Compound  Space group  Case  observed  Method  Volume per atom [A^3/atom]
GaZn₂NaO₄  I4̄2m  -  -  PBEsol  12.3
In2Si2O7  C2/m  -1% uniaxial strain along [001]  unstrained In2Si2O7 (C2/m): volume 11.89 Å³/atom (300 K, diffraction)  r2SCAN  12.0
ordered TiNiGe₀.₅Si₀.₅  R3m  -  -  r2SCAN+rVV10  14.4
FeMn₂CrZr₂  C2/m  -  -  SevenNet-0 (machine-learned potential)  14.6
Sn₂AuNi₃  P6/mmm  -  -  LDA  15.7
Bi₃Sc₂Sb₃S₁₂  R3  -  -  SevenNet-l3i5 (machine-learned potential)  26.7
MoSiGe  P3212  -  -  optB88-vdW  14.7
BaCsBr₃  R3̄c  -  -  PBEsol  44.6
lanthanum oxysulfide (La₂O₂S)  I4/mmm  -  La2O2S (P-3m1): volume 19.70 Å³/atom (diffraction)  PBEsol  19.0
SnAg₂STe₂  Cmc2₁  -  -  r2SCAN  30.2
SnRhCa  P4/nmm  -  -  PBEsol  22.6
InAu₂Pd  P4/mmm  -  -  PET-OMat-S (machine-learned potential)  18.0
In₃Zr₅HfN₃  Cm  -  -  r2SCAN  17.4
ordered AlI₀.₅Br₀.₅  C2/m  -  -  r2SCAN+D3(BJ)  36.0
Pb3HgSTe3  R3m  -  -  HSE06  30.8
Li₂RbH₃  I4/mmm  -  -  MACE-MPA-0 (machine-learned potential)  13.6
white P  P-1  at 1.5 GPa  P (P-1) at ambient pressure: volume 26.47 Å³/atom (158 K, diffraction)  HSE06+D3(BJ)  21.1
VTa  Pm3̄m  SL with (m, n) = (1, 1)  -  vdW-DF3-opt2  15.5
ZnMg₅O₆  R32  -  -  rigid-ion Morse (force field)  11.2
low cristobalite (silica)  -  -1% isotropic strain within the (110) plane  unstrained SiO2 (P41212): volume 14.36 Å³/atom (301 K, diffraction)  Tersoff (force field)  15.1
PbGe₅C₂  Pmm2  -  -  GFN1-xTB (tight binding)  19.4
Rb₃BrI₂  P3̄m1  -  -  PBEsol+D3(BJ)  42.6
Ga4PAsSb2  Pmm2  -  -  HISS+SOC  24.6
ordered SnSe₀.₈Te₀.₂  R3̄m  -  -  HSE06  28.1
PtTeSe  P2/m  -  -  rVV10  24.3
tantalum diarsenide (TaAs₂)  P6₄22  -  -  r2SCAN  16.7
Sn₂CoY  Cmcm  -  -  PBEsol  20.0
KHClI  Pm  at 2 GPa  -  PBEsol  26.4
Pb3As4  P-43m  -  -  PBEsol  28.6
ordered CdS₀.₂₅Se₀.₅Te₀.₂₅  P4̄m2  -  -  LDA  28.1
tetragonal strontium carbide  -  -2.4% isotropic strain within the (110) plane  unstrained SrC2 (I4/mmm): volume 19.09 Å³/atom (diffraction)  SevenNet-l3i5 (machine-learned potential)  18.7
ZnCsAs  P6₃/mmc  -  -  r2SCAN+D3(BJ)  30.1